Computed values

crystal; symmetry; case; method; remark; result; experiment
rhombohedral Ti2MnCdO6; R3; -; PBE+U; doubtful; mh* (harmonic average over directions) 4.572 m_0; -
Mg2SSe; P3m1; at 6 GPa; mBJ; -; conduction-band effective mass 0.32 m_0; -
BaSe3; P-421m; +1.5% uniaxial strain along [100]; PBEsol; -; cell volume per atom 27 Å³ per atom; unstrained BaSe3 (P-421m): volume 28.15 Å³/atom (diffraction)
hexagonal calcium orthogermanate (Ca2GeO4); P63mc; -; MACE-MPA-0 (machine-learned potential); -; lowest ω_opt(Γ) (< 0 if imaginary) -171.1 cm-1; -
In3AlP4; P-43m; +1.2% biaxial strain in the (001) plane; PBE; -; "mh* (harmonic average over directions) 0.184 m_0; E_strained − E_unstrained 2.062 meV atom⁻¹; average in-plane normal stress (+ tensile, − compressive) 1.088 GPa"; -
orthorhombic GaSc2N3; Immm; -; PBE; -; cell volume per atom 11 Å³ per atom; -
monoclinic ordered Ge0.75Si0.25; Cm; -; HSE03; -; calculated minimum direct energy gap 0.850 eV; -
L10 ZnPt; -; -; PBE; -; cell volume per atom 15 Å³ per atom; volume 14.40 Å³/atom (diffraction)
trigonal PtCo10Fe3; P3m1; (0001) in-plane biaxial strain of +2%; PBEsol; -; "D(E) averaged from about 0.4 eV below to about 0.4 eV above EF 1.199 states/eV per atom; spin polarisation in the vicinity of the Fermi level -47.20 %; highest spin magnetic moment among all atomic sites 2.468 Bohr magnetons; E_strained − E_unstrained 11.88 meV atom⁻¹; average in-plane normal stress (+ tensile, − compressive) 8.084 GPa"; -
BaAlSiH; P3m1; +1% biaxial strain in the (10-10) plane; GW (G0W0 from PBE); doubtful: the step to a band edge, which was taken from another method's bands, may not hold here; calculated bandgap energy 1.0 eV; -
cubic gallium arsenide; -; (001) in-plane biaxial strain of -3%; GFN1-xTB (tight binding); -; cell volume per atom 23 Å³ per atom; unstrained GaAs (F-43m): volume 22.59 Å³/atom (diffraction)
SiSnO4; Cmmm; -; PBE; -; "density ρ 5.708 g/cm3; mean distance to the closest neighbouring atom 1.854 Å; length of lattice vector a 6.328 Å; lattice parameter b 6.506 Å; c-axis lattice parameter 2.979 Å; mean bond length between the Si site and its 6 nearest neighbours 1.846 Å"; -
trigonal Ga2InAlO6; P-3m1; -; PBEsol; doubtful: it includes the strain energy of another functional's geometry; formation energy -2.0 eV per atom; -
orthorhombic ordered GaP0.75Sb0.25; Amm2; -; PBEsol; -; lowest ω_opt(Γ) (< 0 if imaginary) 46.35 cm-1; -
Zr3NiSi4; Pm; -; revPBE; doubtful: it includes the strain energy of another functional's geometry; formation energy -0.6 eV per atom; -
β-Ag2Te; P21/c; +4.5% biaxial strain in the (001) plane; PET-OMat-S (machine-learned potential); -; cell volume per atom 25 Å³ per atom; unstrained Ag2Te (P21/c): volume 22.56 Å³/atom (297 K, diffraction)
Al3InB2N6; P1; -; PBEsol; -; "length of lattice vector a 4.761 Å; lattice parameter b 5.201 Å; c-axis lattice parameter 5.216 Å; density ρ 4.465 g/cm3; mean distance to the closest neighbouring atom 1.712 Å"; -
alpha-quartz silica; -; -; HSE06@PBE; -; calculated bandgap energy 7.7 eV; band gap 9.0 eV (quartz, approximate)
orthorhombic ordered Hf0.5Ti0.5O2; Pmn21; +2.25% biaxial strain parallel to (001), zero out-of-plane strain; PBEsol; -; "mean distance to the closest neighbouring atom 1.909 Å; shortest center-to-vertex distance in the Ti coordination polyhedron 1.809 Å; longest Ti bond length in the first coordination shell 2.041 Å"; -
rocksalt strontium selenide; -; uniaxial [001] strain of +1.2%; PBEsol; -; cell volume per atom 30 Å³ per atom; unstrained SrSe (Fm-3m): volume 30.23 Å³/atom (diffraction)
Mg; Fm-3m; -; AM05; -; B0 38 GPa; Mg (P63/mmc): bulk modulus 34.1 GPa (298 K)
orthorhombic ZrSi2O6; C222; uniaxially strained by +2% along [100], zero transverse strain; PBE; -; "mean distance to the closest neighbouring atom 1.675 Å; shortest center-to-vertex distance in the O coordination polyhedron 1.638 Å; longest O bond length in the first coordination shell 1.639 Å"; -
cubic neodymium monotelluride (NdTe); Fm-3m; -; AM05+SOC; -; calculated bandgap energy 0.0 eV; -
tetragonal Ti4Sr3EuO12; P4/mmm; -; PBE+U; -; cell volume per atom 12 Å³ per atom; -